Ba2SmNbO6 (space group Fm-3m), (100) surface, ending in SmNbO4 over O, from the bulk band edges | DFT-HSE06 (remark: 4f levels left out) | ionization energy 5.86 eV
C12H12BN8Tl (space group P-1), (100) surface, ending in Tl over H, from the bulk band edges | DFT-HSE06 | ionization energy 5.73 eV
(1 0 0) sillenite-type Bi12GeO20 surface, terminated by half a layer of O over 2 O, from the bulk band edges | DFT-r2SCAN | ionization energy 4.99 eV
(0 1 1) orthorhombic SrSnO3 surface (space group Imma), terminated by half a layer of O over Sr, from the bulk band edges | DFT-r2SCAN | ionization energy 5.25 eV [measured: SrSnO3 (Pnma): ionisation energy 7.923 eV (film, 11 nm, in situ UPS)]
CdIn2S4 (space group Fd-3m), (310) surface, ending in half a plane of InS2 over S, from the bulk band edges | DFT-HSE06 | ionization energy 6.99 eV
BaUO4 (space group Pbcm), (001) surface, ending in half a plane of BaO over O, from the bulk band edges | DFT-HSE06 | ionization energy 5.39 eV
(0 2 1) post-perovskite MgGeO3 surface (space group Cmcm), terminated by half a layer of Ge over O, from the bulk band edges | DFT-HSE06 | ionization energy 8.16 eV
(1 1 0) monoclinic RbInP2O7 surface (space group P21/c), terminated by O over half a layer of Rb2O2 and Rb, from the bulk band edges | DFT-r2SCAN | ionization energy 7.00 eV
(10-11) trigonal BaMg2Bi2 surface (space group P-3m1), terminated by Mg over Bi, from the bulk band edges | r2SCAN+rVV10 | ionization energy 3.75 eV
C10H12CuN4O4 (space group P21/c), (010) surface, ending in H over C, H, C, H, C and N, from the bulk band edges | DFT-HSE06 | ionization energy 5.88 eV
AgNi(CO3)2 (space group C2/c), (11-1) surface, ending in O over O and Ag, from the bulk band edges | r2SCAN+U | ionization energy 6.85 eV
InGeTe3 (space group R-3), (10-17) surface, ending in Te over Te (out of GeTe), Ge (out of GeTe), In, Te and Te, from the bulk band edges | r2SCAN+rVV10 | ionization energy 5.48 eV